crystal & symmetry & theory & result & observed \\
\hline
Heusler AlTaNi$_{2}$ & - & r2SCAN+D4 & unit-cell parameter a 5.923 Å & a = 5.96 Å \\
Cd$_{4}$P$_{2}$I$_{3}$ & No. 61 & r2SCAN, corrected for spin-orbit coupling & computed band gap 1.88 eV & - \\
scheelite-type KIO$_{4}$ & - & PBE & static relative permittivity 6.5 & static permittivity 5.09 (scheelite structure, polycrystal, 298 K) \\
c-BP & - & optB88-vdW & effective isotropic shear modulus μ 162 GPa; E (polycrystalline average) 364 GPa; Poisson coefficient ν in the isotropic approximation 0.123; C$_{11}$ 339 GPa; C$_{12}$ 71.9 GPa; C$_{13}$ 71.9 GPa & shear modulus 136 GPa, Young's modulus 324 GPa, Poisson's ratio 0.19, C11 315 GPa (cubic, single crystal, 298 K), C12 100 GPa (zincblende, 298 K, Brillouin scattering) \\